At the revPBE+D3 level, an ordered Ga0.5Al0.5P(11-20) slab (space group #156) (5.8 Å film) shows a VBM depth below vacuum of 5.7 eV.
At the PBE level, a Ba2HfO4(001) slab (space group #139) (20.4 Å film) shows a VBM depth below vacuum of 3.7 eV.
At the PBEsol level, an In2GaP3(11-20) slab (space group #156) (10.1 Å film) shows a VBM depth below vacuum of 5.2 eV.
According to PBEsol, an ordered Hf0.5Zr0.5O2(010) slab (space group #11) (5.4 Å film) has a VBM depth below vacuum of 5.2 eV.
According to PBE, an ultrathin sheet of WSSe (space group #164) (1 layer) (remark: doubtful) has a VBM depth below vacuum of 5.8 eV.
At the RPBE level, a Ta3N5(010) slab (space group #63) (10.2 Å film) shows a VBM depth below vacuum of 6.0 eV. Experiment gives Ta3N5 (orthorhombic, Cmcm) an ionisation energy of 6.2 eV (nanostructure, UPS).
At the PBE+D3(BJ) level, an ultrathin sheet of InGaSSe (space group #160) (4 layers) (remark: doubtful) shows a VBM depth below vacuum of 6.1 eV.
According to PBE+D3(BJ), an ultrathin sheet of α-HfNBr (1 layer) has a VBM depth below vacuum of 6.1 eV.
At the PBE level, a TiSnS4(110) slab (space group #74) (10.0 Å film) shows a VBM depth below vacuum of 6.2 eV.
At the PBE+D3(BJ) level, an ultrathin sheet of ordered InSe0.5S0.5 (space group #164) (3 layers) (remark: doubtful) shows a VBM depth below vacuum of 5.9 eV.
At the PBEsol level, an ordered Hf0.5Ti0.5O2(010) slab (space group #7) (5.3 Å film) shows a VBM depth below vacuum of 8.0 eV.
According to PBE, a LiCl(11-20) slab (space group #186) (5.9 Å film) has a VBM depth below vacuum of 7.4 eV.
At the rVV10 level, an ultrathin sheet of AgBP2S6 (space group #5) (1 layer) shows a VBM depth below vacuum of 5.8 eV.
According to HSE03, a Sc5InN6(100) slab (space group #12) (9.6 Å film) has a VBM depth below vacuum of 3.8 eV.
At the PBEsol level, a GaSb(110) slab (10.8 Å film) shows a VBM depth below vacuum of 4.5 eV. Experiment gives the (110) surface of GaSb (F-43m) an ionisation energy of 4.91 eV ((110) face).
At the optB88-vdW level, the (100) surface of Si2CN4 (space group Aea2) (13.8 Å film) shows a VBM depth below vacuum of 6.7 eV.
According to revTPSS, the (11-20) surface of MgCd2SeTe2 (space group P3m1) (8.9 Å film) has a VBM depth below vacuum of 5.6 eV.
At the LDA level, an ordered In0.5Ga0.5Sb(11-20) slab (space group #156) (6.7 Å film) shows a VBM depth below vacuum of 5.0 eV.
At the LDA level, a SnPbS2(110) slab (space group #123) (5.9 Å film) shows a VBM depth below vacuum of 4.6 eV.
At the HSE06@PBE level, a LaYO3(11-20) slab (space group #156) (3.8 Å film) shows a VBM depth below vacuum of 5.6 eV.
According to PBE, a vacancy-ordered double perovskite Cs2SnI6(111) slab (20.9 Å film) has a VBM depth below vacuum of 5.7 eV. Measurements on Cs2SnI6 (Fm-3m) find an ionisation energy of 5.92 eV (approximate value, X-ray photoelectron spectroscopy).
At the PBEsol level, the (101) surface of ZrO2 (space group P42/nmc) (14.7 Å film) shows a VBM depth below vacuum of 6.8 eV.
At the HSEsol level, an ultrathin sheet of BSb shows a VBM depth below vacuum of 4.8 eV.
According to r2SCAN, the (100) surface of α-cristobalite SiO2 (space group P43212) (12.6 Å film) has a VBM depth below vacuum of 7.0 eV. Experimentally, SiO2 (amorphous) has an ionisation energy of 9.4 eV.
According to PBEsol, an ordered Sc0.5Al0.5N(110) slab (space group #123) (8.6 Å film) has a VBM depth below vacuum of 3.7 eV.
At the r2SCAN level, an ultrathin sheet of CdI2-type MgCl2 (1 layer) shows a VBM depth below vacuum of 8.7 eV.
At the HSE06@PBE level, a sheet of YBi3O4Cl4 (remark: doubtful) shows a VBM depth below vacuum of 7.7 eV.
According to HSE06@PBE, the (010) surface of BiF3 (space group Pnma) (10.8 Å film) has a VBM depth below vacuum of 9.4 eV.
According to HSE06@PBE, the (010) surface of SnHfS3 (space group Pnma) (5.5 Å film) has a VBM depth below vacuum of 6.2 eV.
At the r2SCAN+rVV10 level, an ultrathin sheet of HfPtS4 (space group #10) (2 layers) (remark: doubtful: the cells may differ in a second way, such as a distortion that only some of them made, so their differences needn't come from the stated change) shows a VBM depth below vacuum of 6.4 eV.
At the PBE level, a CdIn4As4S(11-20) slab (space group #160) (8.7 Å film) shows a VBM depth below vacuum of 5.1 eV.
At the revTPSS level, a slab model of the (11-20) surface of LaCuO2 (about 8 Å thick) shows a VBM depth below vacuum of 3.6 eV.